Within r2SCAN, Ni2NBr in P3m1 is found to have a N(E) within ~0.2 eV of EF of 0.965 states/eV per atom and a ⟨vF⟩ of 2.338 10⁵ m/s.
Within rev-vdW-DF2, Sn2Ge2SSe3 in Pm is found to have a ΔHf of -0.38 eV per atom.
In4P2BiSb in R3m was studied in PBEsol, where its atomic volume equals 30.5 Å³ per atom.
V3TiO8 in C2/m (+1.5% shear deformation between [100] and [010]) was studied in PBEsol, where its nearest-neighbor distance averaged over all atoms equals 1.900 Å, its shortest O–X distance (X in the first shell) equals 1.887 Å and its distance from O to its farthest first-shell neighbor equals 1.965 Å.
NiCoSi4 in P4/mmm was studied in SevenNet-0 (machine-learned potential) (remark: without LO-TO splitting), where its ω_max(Γ) equals 368 1/cm.
Within PET-MAD-S 1.6 (machine-learned potential), Fe2LiNaP2 in P4mm (under biaxial strain of -0.5% in the (001) plane) is found to have an elastic strain energy of 0.398 meV per atom and an average in-plane stress (tensile positive) of -0.828 GPa.
Within HSE06, PbGeSi2N4O2 in P1 is found to have a calculated min. direct gap of 2.989 eV.
high quartz (SiO2) (+2.4% biaxial (10-10) strain at constant perpendicular cell length) was studied in GLLB-SC (remark: doubtful: the differences between the cells may be largely numerical noise or rounding), where its hole effective mass mh* harmonically averaged over directions equals 3.564 m_e.
Within PBE+D3(BJ), ZrPtS4 in P2/m (+2.4% uniaxial strain along [010], other dimensions held) is found to have an elastic strain energy of 5.535 meV per atom and a uniaxial stress σ (positive in tension) of 3.811 GPa.
Within PBE, Sn2CuAg5 in Immm (remark: without LO-TO splitting) is found to have an ω_max(Γ) of 165 1/cm.
Within PET-MAD-S 1.6 (machine-learned potential), Sc2O3 in R-3c (remark: without LO-TO splitting) is found to have an ω_max(Γ) of 646 1/cm. Experiment gives Sc2O3 (Ia-3) a highest zone-centre phonon of 669 cm⁻¹ (powder, Raman).
Hg6S5Se in P3m1 was studied in PBE+D3(BJ), where its ΔHf equals -0.19 eV per atom.
Within SCAN, trigonal Se in P3121 (remark: without LO-TO splitting) is found to have an ω_max(Γ) of 239 1/cm. Measurements on it find a highest zone-centre phonon of 237 cm⁻¹ (trigonal selenium, single crystal, A1, Raman).
HfSiC2 in P-4m2 (in the MoSiC2 lattice) was studied in PBE, where its nearest-neighbor distance averaged over all atoms equals 1.930 Å and its mean distance d_avg of the 4 nearest atoms from the Hf site equals 2.094 Å.
Within BLYP, Mg2SO in P4/mmm (+0.5% biaxial strain in the (001) plane) is found to have an atomic volume of 14.8 Å³ per atom.
NbCsF6 in R-3 ([0001] axis strained uniaxially by -0.5%) was studied in HSE06@PBE, where its calculated min. direct gap equals 8.316 eV.